Q: What does r2SCAN give for NaCrSe$_{2}$ (space group P$\bar{3}$m1, trigonal) (pressure: 1.5 GPa)?
A: The largest spin moment on one atom is 3.061 μB and the orbital moment of the most magnetic element is 0.004 μB.
As measured, NaCrSe2 (R-3m) at ambient pressure has an ordered moment of 2.36 μB (for Cr, powder neutron diffraction).

Q: What does PBEsol give for thortveitite-type chromium(II) diphosphate?
A: The energy of formation is -1.97 eV/atom.

Q: What does PBEsol give for HfRh$_{3}$B (space group Pm$\bar{3}$m, cubic)?
A: The shear modulus (Hill average) is 114.1 GPa, the Young's modulus (Hill average) is 296.9 GPa, the elastic constant C11 is 448.9 GPa, the elastic constant C12 is 148.1 GPa, the elastic constant C44 is 94.80 GPa and the Poisson's ratio (Hill average) is 0.301.

Q: What does r2SCAN+D3(BJ) give for C$_{2}$H$_{8}$IN (space group C2/m, monoclinic) (pressure: 1.5 GPa)?
A: The longest distance from H to its first shell of neighbours is 1.087 Å and the change in volume is -10.07 %.

Q: What does r2SCAN+rVV10 give for strontium copper oxychloride (space group I4/mmm, tetragonal)?
A: The density of states within about 0.2 eV of the Fermi level is 0.119 states/eV per atom.

Task: estimate the PBEsol result for Sc$_{2}$GaAlN$_{4}$ (space group I$\bar{4}$, tetragonal) (under uniaxial strain of +1.5% in the [110] direction).
Answer: lowest optical phonon at the zone centre (negative if imaginary) 223.4 cm⁻¹, mean electronic relative permittivity 6.251 and long-wavelength refractive index (mean over directions) 2.500

Q: What does HSE06 give for RbPH (space group P1, triclinic)?
A: The volume is 29.2 Å³/atom.

Task: estimate the vdW-DF3-opt1 result for HfZr$_{2}$STe$_{5}$ (space group Cm, monoclinic) (-1% biaxial strain parallel to (001)).
Answer: density of states within about 0.2 eV of the Fermi level 0.239 states/eV per atom

Task: estimate the evGW0@r2SCAN result for Ge$_{2}$H$_{6}$O$_{2}$S (space group Cmcm, orthorhombic) (under uniaxial strain of -0.75% in the [010] direction).
Answer: calculated band gap 5.59 eV

Q: What does rev-vdW-DF2 give for C$_{10}$H$_{8}$As$_{3}$O$_{6}$Ta (space group C2, monoclinic)?
A: The calculated smallest direct gap is 1.703 eV.

Task: estimate the rev-vdW-DF2 result for VPt$_{2}$S$_{2}$Se$_{4}$ (space group P3m1, trigonal) (NM calculation).
Answer: density of states within about 0.4 eV of the Fermi level 0.472 states/eV per atom and energy relative to the ferromagnetic start 133.8 meV per V atom

Task: estimate the HSE06 result for PbTe (space group P63/mmc) (-2% uniaxial strain along [0001]).
Answer: calculated band gap 0.17 eV
Experiment gives unstrained PbTe (rock salt, Fm-3m) a band gap of 0.32 eV (300 K).

Task: estimate the r2SCAN+D3(BJ) result for GeSn$_{3}$S$_{6}$Te$_{2}$ (space group P3m1, trigonal).
Answer: energy of formation -0.35 eV/atom

Q: What does HSE06 give for ZrTi$_{6}$Sn$_{4}$ (space group R$\bar{3}$m, rhombohedral)?
A: The density of states within about 0.4 eV of the Fermi level is 0.671 states/eV per atom.

Task: estimate the r2SCAN result for EuZnIn (space group Imm2, orthorhombic).
Answer: net moment 2.39 μB/atom
In the lab, EuZnIn (alloy, Imma) shows a saturation moment per atom of 2.333 μB (in a saturating field, 5 K, magnetisation).

Q: What does HSE06 give for RbAgSiF$_{6}$ (space group P312, trigonal)?
A: The volume is 17.8 Å³/atom.

Q: What does AM05 give for IrMgIn$_{3}$ (space group Pm$\bar{3}$m, cubic)?
A: The density of states within about 0.2 eV of the Fermi level is 0.451 states/eV per atom.

Q: What does r2SCAN+D3(BJ) give for CSe2 (space group P42/mnm)?
A: The shear modulus (Hill average) is 2.11 GPa, the Young's modulus (Hill average) is 5.59 GPa, the elastic constant C11 is 6.29 GPa, the elastic constant C12 is 3.94 GPa and the elastic constant C13 is 5.50 GPa.

Task: estimate the GW (G₀W₀@r2SCAN) result for sulfur (space group Pnnm, orthorhombic).
Answer: calculated smallest direct gap 3.851 eV

Task: estimate the r2SCAN result for HfIr$_{6}$Sn (space group P4/mmm, tetragonal).
Answer: volume 15.4 Å³/atom

Q: What does PBEsol give for Sc2ZrNiCu2Al3 (space group Amm2) (+1.5% biaxial strain in the (100) plane)?
A: The calculated band gap is 0.00 eV.

Task: estimate the MACE-MPA-0 (machine-learned potential) result for Pd5Cu (space group P-62m).
Answer: shear modulus (Hill average) 43.82 GPa, Young's modulus (Hill average) 119.2 GPa, elastic constant C11 204.3 GPa, elastic constant C12 128.1 GPa, elastic constant C13 90.88 GPa and elastic constant C33 246.8 GPa

Q: What does PBEsol give for BaGa2B2O7 (space group Cmcm)?
A: The volume is 12.3 Å³/atom.
In the lab, BaGa2B2O7 (Cmcm) shows a volume of 12.36 Å³/atom (diffraction).

Q: What does r2SCAN give for Sc$_{2}$HfNiCu$_{2}$Al$_{3}$ (space group Amm2, orthorhombic) (+2.4% biaxial strain parallel to (001))?
A: The volume is 16.6 Å³/atom.

Q: What does LDA give for GeZrF$_{6}$ (space group Cmme, orthorhombic) (remark: doubtful: it includes the strain energy of another functional's geometry)?
A: The energy of formation is -3.34 eV/atom.

Q: What does r2SCAN give for SrY$_{2}$F$_{8}$ (space group P4/mmm, tetragonal)?
A: The lattice constant a is 5.383 Å, the lattice constant c is 5.857 Å, the density is 4.084 g/cm³ and the mean distance to the nearest neighbour is 2.304 Å.

Q: What does MACE-MPA-0 (machine-learned potential) give for Mn$_{7}$NiN$_{2}$ (space group P4/mmm, tetragonal)?
A: The bulk modulus is 146 GPa.

Task: estimate the MACE-MPA-0 (machine-learned potential) result for Ti$_{3}$MoCu$_{4}$ (space group R$\bar{3}$m, rhombohedral) (remark: without LO-TO splitting).
Answer: top optical phonon 249 cm-1

Task: estimate the BLYP+D3(BJ) result for RbB$_{3}$S$_{5}$ (space group P1, triclinic).
Answer: mean electron mass 1.21 m_e

Task: estimate the LDA result for CaSiBr6 (space group R-3).
Answer: calculated smallest direct gap 2.023 eV

Q: What does r2SCAN give for FePtNi4 (space group C2/m) (+1.8% shear strain between [001] and [010])?
A: The net moment is 1.04 μB/atom.

Task: estimate the r2SCAN result for GaAl7As8 (space group Pmm2).
Answer: hole mass (harmonic mean over directions) 0.247 m_e